First-principles data

1. PbCo2Mn4Si (space group P-4m2, no. 115): PET-OMat-S (machine-learned potential) (remark: doubtful: it relaxed to a cell whose proportions differ from the given one's by over 8%) elastic constant C44 100.2 GPa, Poisson's ratio (Hill average) 0.234, longitudinal speed of sound in a polycrystal 4.173 km/s, transverse speed of sound in a polycrystal 2.459 km/s, elastic Debye temperature 347.4 K
2. Mn5WSc4 (space group P4/mmm, no. 123): DFT (r2SCAN) (remark: doubtful: the cells may be in different spin or electronic states, so their differences needn't come from the stated change) elastic constant C44 59.31 GPa
3. Mg4Ca3BaSb4H4 (space group I4mm, no. 107): DFT (PBEsol) elastic constant C44 29.23 GPa, Poisson's ratio (Hill average) 0.228, longitudinal speed of sound in a polycrystal 4.297 km/s, transverse speed of sound in a polycrystal 2.551 km/s, elastic Debye temperature 302.8 K
4. ZnPt2La3Mg3 (space group P-62m, no. 189): PET-OMat-S (machine-learned potential) elastic constant C44 29.46 GPa, Poisson's ratio (Hill average) 0.320, longitudinal speed of sound in a polycrystal 3.502 km/s, transverse speed of sound in a polycrystal 1.800 km/s, elastic Debye temperature 207.3 K
5. AlV8 (space group Immm, no. 71): SevenNet-0 (machine-learned potential) elastic constant C44 4.28 GPa, Poisson's ratio (Hill average) 0.449
6. GaAlPd5Ca (space group I4mm, no. 107): PET-OMat-S (machine-learned potential) elastic constant C44 54.13 GPa, Poisson's ratio (Hill average) 0.321, longitudinal speed of sound in a polycrystal 4.454 km/s, transverse speed of sound in a polycrystal 2.288 km/s, elastic Debye temperature 301.2 K
7. Sn2InCo9 (space group P4/mmm, no. 123): PET-OMat-S (machine-learned potential) elastic constant C44 71.94 GPa, Poisson's ratio (Hill average) 0.364, longitudinal speed of sound in a polycrystal 4.685 km/s, transverse speed of sound in a polycrystal 2.164 km/s, elastic Debye temperature 307.8 K
8. Cr6TaGe6 (space group P6/mmm, no. 191): PET-OMat-S (machine-learned potential) elastic constant C44 101.2 GPa, Poisson's ratio (Hill average) 0.254, longitudinal speed of sound in a polycrystal 5.938 km/s, transverse speed of sound in a polycrystal 3.409 km/s, elastic Debye temperature 470.2 K
9. NbPtNi2Al4 (space group R3m): SevenNet-0 (machine-learned potential) elastic constant C44 34.21 GPa, Poisson's ratio (Hill average) 0.408, longitudinal speed of sound in a polycrystal 5.349 km/s, transverse speed of sound in a polycrystal 2.108 km/s, elastic Debye temperature 295.7 K
10. Ca2PI (space group P3m1, no. 156): DFT-LDA elastic constant C44 -6.48 GPa
11. Pd2AsTe (space group P-6m2, no. 187): MACE-MPA-0 (machine-learned potential) elastic constant C44 11.43 GPa, Poisson's ratio (Hill average) 0.433, longitudinal speed of sound in a polycrystal 3.955 km/s, transverse speed of sound in a polycrystal 1.356 km/s, elastic Debye temperature 168.9 K
12. ZnNi2Co (space group P4mm, no. 99): MACE-MPA-0 (machine-learned potential) elastic constant C44 112.5 GPa, Poisson's ratio (Hill average) 0.312, longitudinal speed of sound in a polycrystal 5.623 km/s, transverse speed of sound in a polycrystal 2.940 km/s, elastic Debye temperature 433.1 K
13. TaRuFeIn (space group F-43m), on the lattice of TaRuFeAl: N12 elastic constant C44 154.3 GPa, largest spin moment on one atom 0.000 μB, Poisson's ratio (Hill average) 0.315, longitudinal speed of sound in a polycrystal 6.205 km/s, transverse speed of sound in a polycrystal 3.226 km/s, elastic Debye temperature 451.7 K
14. Cd7S2Se2Te3 (space group R3m, no. 160): PET-OMat-S+D3(BJ) (machine-learned potential) elastic constant C44 10.82 GPa, Poisson's ratio (Hill average) 0.369, longitudinal speed of sound in a polycrystal 3.419 km/s, transverse speed of sound in a polycrystal 1.557 km/s, elastic Debye temperature 168.0 K
15. VFe5Al2 (space group R-3m): MACE-MPA-0 (machine-learned potential) elastic constant C44 91.36 GPa, Poisson's ratio (Hill average) 0.277, longitudinal speed of sound in a polycrystal 6.982 km/s, transverse speed of sound in a polycrystal 3.879 km/s, elastic Debye temperature 563.4 K
16. AlGa5Sb3As3 (space group P3m1, no. 156): DFT (PBEsol) elastic constant C44 29.75 GPa, Poisson's ratio (Hill average) 0.263, Vickers hardness (empirical estimate) 4.937 GPa, longitudinal speed of sound in a polycrystal 4.430 km/s, transverse speed of sound in a polycrystal 2.512 km/s, elastic Debye temperature 281.5 K
17. Cu2YAs2 (space group P-3m1, no. 164): MACE-MPA-0 (machine-learned potential) elastic constant C44 13.31 GPa, Poisson's ratio (Hill average) 0.358, longitudinal speed of sound in a polycrystal 4.466 km/s, transverse speed of sound in a polycrystal 2.101 km/s, elastic Debye temperature 264.8 K
18. Al2Rh4MnCr (space group P4/mmm, no. 123): SevenNet-l3i5 (machine-learned potential) elastic constant C44 115.5 GPa, Poisson's ratio (Hill average) 0.379, longitudinal speed of sound in a polycrystal 5.532 km/s, transverse speed of sound in a polycrystal 2.443 km/s, elastic Debye temperature 342.2 K
19. Mo3V (space group Fm-3m, no. 225), at 5 GPa: DFT (r2SCAN) elastic constant C44 91.21 GPa, Poisson's ratio (Hill average) 0.318, longitudinal speed of sound in a polycrystal 6.702 km/s, transverse speed of sound in a polycrystal 3.463 km/s, elastic Debye temperature 471.1 K
20. MnSiAl2 (space group I4/mmm, no. 139): DFT-LDA (remark: doubtful) elastic constant C44 54.87 GPa, magnetocrystalline anisotropy (positive for an easy axis) -0.069 meV/atom, magnetocrystalline anisotropy per volume (positive for an easy axis) -0.873 MJ/m³, orbital moment of the most magnetic element -0.001 μB, Poisson's ratio (Hill average) 0.281, longitudinal speed of sound in a polycrystal 6.563 km/s
21. ScLaOS2 (space group P4/nmm, no. 129): MACE-MPA-0 (machine-learned potential) elastic constant C44 32.05 GPa, Poisson's ratio (Hill average) 0.285, longitudinal speed of sound in a polycrystal 5.596 km/s, transverse speed of sound in a polycrystal 3.070 km/s, elastic Debye temperature 372.0 K
22. Ta2NbB6 (space group R-3m): PET-OMat-S (machine-learned potential) elastic constant C44 223.4 GPa, Poisson's ratio (Hill average) 0.211, longitudinal speed of sound in a polycrystal 7.359 km/s, transverse speed of sound in a polycrystal 4.456 km/s, elastic Debye temperature 698.3 K
23. Hf7Cd2O16 (space group R-3, no. 148): SevenNet-0 (machine-learned potential) elastic constant C44 71.37 GPa, Poisson's ratio (Hill average) 0.335, longitudinal speed of sound in a polycrystal 5.363 km/s, transverse speed of sound in a polycrystal 2.674 km/s, elastic Debye temperature 385.6 K
24. Ir2CoMn13 (space group P4/mmm, no. 123): MACE-MPA-0 (machine-learned potential) elastic constant C44 136.7 GPa, Poisson's ratio (Hill average) 0.212, longitudinal speed of sound in a polycrystal 5.035 km/s, transverse speed of sound in a polycrystal 3.044 km/s, elastic Debye temperature 441.6 K
25. Pd4Pt2TiZr (space group P4/mmm, no. 123): SevenNet-0 (machine-learned potential) elastic constant C44 57.80 GPa, Poisson's ratio (Hill average) 0.371, longitudinal speed of sound in a polycrystal 4.621 km/s, transverse speed of sound in a polycrystal 2.090 km/s, elastic Debye temperature 278.6 K
26. Na2CsP (space group R-3m, no. 166), at the lattice parameters of CsNa2As: PET-OMat-S (machine-learned potential) elastic constant C44 3.33 GPa, Poisson's ratio (Hill average) 0.220, longitudinal speed of sound in a polycrystal 2.774 km/s, transverse speed of sound in a polycrystal 1.662 km/s, elastic Debye temperature 165.8 K
27. BiBaSbO6 (space group P312, no. 149): SevenNet-0 (machine-learned potential) elastic constant C44 28.46 GPa, Poisson's ratio (Hill average) 0.304, longitudinal speed of sound in a polycrystal 4.212 km/s, transverse speed of sound in a polycrystal 2.235 km/s, elastic Debye temperature 287.7 K
28. FeS (space group P-6m2, no. 187): PET-OMat-S (machine-learned potential) (remark: not the ground state) elastic constant C44 47.68 GPa, Poisson's ratio (Hill average) 0.303, longitudinal speed of sound in a polycrystal 5.863 km/s, transverse speed of sound in a polycrystal 3.116 km/s, elastic Debye temperature 433.0 K; vs observed: FeS (tetragonal anti-PbO type, P4/nmm): Debye temperature = 257 K (single crystal, calorimetric, relaxation calorimetry)
29. CoPt4CrP (space group P4/mmm, no. 123): PET-OMat-S (machine-learned potential) elastic constant C44 62.91 GPa, Poisson's ratio (Hill average) 0.319, longitudinal speed of sound in a polycrystal 4.390 km/s, transverse speed of sound in a polycrystal 2.261 km/s, elastic Debye temperature 308.1 K
30. GaRh2V (space group I4/mmm, no. 139): MACE-MPA-0 (machine-learned potential) elastic constant C44 82.88 GPa, Poisson's ratio (Hill average) 0.323, longitudinal speed of sound in a polycrystal 5.569 km/s, transverse speed of sound in a polycrystal 2.846 km/s, elastic Debye temperature 395.6 K
31. Sc3S2 (space group R-3m, no. 166): PET-OMAD-S (machine-learned potential) elastic constant C44 50.31 GPa, Poisson's ratio (Hill average) 0.277, longitudinal speed of sound in a polycrystal 6.354 km/s, transverse speed of sound in a polycrystal 3.532 km/s, elastic Debye temperature 440.2 K
32. GaIn3P4 (space group I-42m, no. 121): PET-OMat-S+D3(BJ) (machine-learned potential) elastic constant C44 45.61 GPa, Poisson's ratio (Hill average) 0.290, Vickers hardness (empirical estimate) 5.112 GPa, longitudinal speed of sound in a polycrystal 4.967 km/s, transverse speed of sound in a polycrystal 2.703 km/s, elastic Debye temperature 310.8 K